Calculated properties

LaMnSbO (P4/nmm, tetragonal) was studied in r2SCAN meta-GGA, where its V/N equals 21.7 Å^3/atom. Ba3In2P4 (C2/c, monoclinic) was studied in derived from AMSET without the carriers' screening of phonons (r2SCAN's bands fitted to HSE06's, with spin-orbit coupling), and from the phonons' Boltzmann equation (r2SCAN+rVV10), where its peak n-type ZT at 600 K with the lattice thermal conductivity scaled from 300 K equals 0.488. La3Mn4Sn4 (Immm, orthorhombic) was studied in r2SCAN+DMFT at 600 K with a fixed double counting, where its relative change in resistivity for a tenfold reduction in the assumed scattering rate equals 5 %, its DMFT power factor in the paramagnetic state at 600 K equals 0.9 μW/(cm K²) and its κ_e(600 K) from paramagnetic DMFT equals 4.7 W/(m K). CaPtSb (Pnma, orthorhombic) was studied in r2SCAN meta-GGA, where its net magnetization equals 0.00 μB/atom. bismuth orthoborate (P2_1/c, monoclinic) was studied in r2SCAN with the gap of HSE06, with independent particles, where its n_max at 532 nm equals 2.13. SrZn2Sb2 (P-3m1, trigonal) was studied in DFT (PBEsol), where its V/N equals 26.4 Å^3/atom. Experiment gives it a volume of 27.06 Å³/atom (diffraction). In2SnSe (I-42d, tetragonal) (start: HSE06) was studied in G₀W₀@HSE06, where its smallest direct quasiparticle gap from G0W0 on top of HSE06 equals 0.12 eV and its minimum direct gap minus fundamental gap (G0W0 on HSE06) equals 0.00 eV. Within Meep, on r2SCAN, SrTl2 (P6_3/mmc, hexagonal) is found to have an ER of the wire-grid polarizer (WGP) at 365 nm of 21.6 dB and a transmittance of the wire-grid polariser at a wavelength of 365 nm of 66 %. Within strained cells' levels (r2SCAN, without spin-orbit coupling), YSc2N3 (P-3m1, trigonal) is found to have an electron deformation potential of 4.9 eV. Cd2SiO5 (Imm2, orthorhombic) (temperature: 300) was studied in Boltzmann equation in the hybrid HSE06, where its direction-averaged lattice thermal conductivity κ_lat at room temperature from the HSE06 phonon BTE equals 2.65 W/(m K), its phonon thermal conductivity κ_ph in the direction where it is lowest, from the Boltzmann equation with HSE06 at room temperature equals 2.45 W/(m K), its max-to-min anisotropy ratio of the phonon thermal conductivity at room temperature from HSE06 BTE calculations equals 1.13, its average phonon linewidth-to-frequency ratio at room temperature from the Boltzmann transport equation with HSE06 equals 3.75 % and its off-diagonal fraction κ_OD/κ_L at room temperature from phonon Boltzmann transport at the HSE06 level equals 7.84 %. Within r2SCAN meta-GGA, Fe5GaGe2 (Cmcm) (remark: the magnetic order is undecided) is found to have a net magnetization of 0.99 μB/atom. Y2Ge (P-62m, hexagonal) was studied in r2SCAN, for the best-conducting or the mean polarisation (remark: above a zero of ε1 at 0.78 eV that is too damped to count), where its first plasmon energy E_p (best-conducting or mean polarisation) equals 14.18 eV. Heusler ScPd2In (Fm-3m) was studied in r2SCAN meta-GGA, where its r2SCAN electron-phonon resistivity at room temperature in the lowest-resistivity direction, including any SOC correction equals 16.74 μΩ·cm. Within r2SCAN meta-GGA, Zn3Al2S6 (C2, monoclinic) is found to have a bulk elastic modulus of 61 GPa. Within AMSET (on r2SCAN's bands), TlIn3S5 (C2/m) is found to have a photodiode electron mobility μ_n of 11.0 cm²/Vs and a hole drift mobility in the photodiode of 4.6 cm²/Vs. the Mg2TeO5(001) surface (Cmcm, orthorhombic) was studied in r2SCAN meta-GGA, where its surface energy equals 0.86 J m⁻². Within Boltzmann equation in r2SCAN+rVV10, Ba2MnTe3 (Pnma, orthorhombic) is found to have a wave-like tunneling fraction of the lattice thermal conductivity at room temperature from the Boltzmann transport equation with r2SCAN of 9.96 % and a r2SCAN BTE mode-averaged phonon linewidth normalized by frequency at room temperature of 1.42 %. NdPd4As2 (P42/mnm) was studied in r2SCAN meta-GGA, where its bulk elastic modulus equals 141 GPa. The (001) surface of Pd7InGa2 (I4/mmm) was studied in r2SCAN+rVV10, where its surface energy equals 1.72 J m⁻². Within r2SCAN+rVV10, Cs2Zn3SnP4 (Cm) is found to have a lattice thermal conductivity κ_a at room temperature from r2SCAN BTE calculations of 1.30 W/(m K), a b-axis κ_l at room temperature obtained by solving the BTE with the r²SCAN functional of 2.81 W/(m K), a κ_ph ∥ c (300 K, BTE, r2SCAN) of 2.05 W/(m K), a κ-weighted median phonon MFP (r2SCAN, BTE, 300 K) of 26.0 nm, a Tr(κ_L)/3 of the isotopically pure material at room temperature (BTE, r2SCAN functional) of 2.03 W/(m K) and a Γ_4ph/Γ_total of heat-carrying phonons at room temperature (r2SCAN, BTE) of 16.0 %. LiYPtSn (F-43m, cubic) (element: Sn) was studied in r2SCAN+rVV10, where its range of ¹¹⁹Sn Mössbauer isomer shifts across sites equals 0.00 mm/s and its ¹¹⁹Sn QS equals 0.00 mm/s. Hg4SeS3 (P3_221, trigonal) was studied in r2SCAN+rVV10, where its crystallographic density D_x equals 8.30 g/cc, its signed distance to the hull of all other phases (positive above) equals 5 meV per atom and its cohesive energy per atom equals 2.10 eV atom⁻¹. Li2Tl2GeTe4 (Ibam, orthorhombic) was studied in HSE06 hybrid DFT, where its calculated band gap equals 0.94 eV. Within r2SCAN+rVV10, the Ta2NiSe7(40-1) surface (C2/m, monoclinic) (treated as non-magnetic) is found to have a surface energy of 0.30 J m⁻².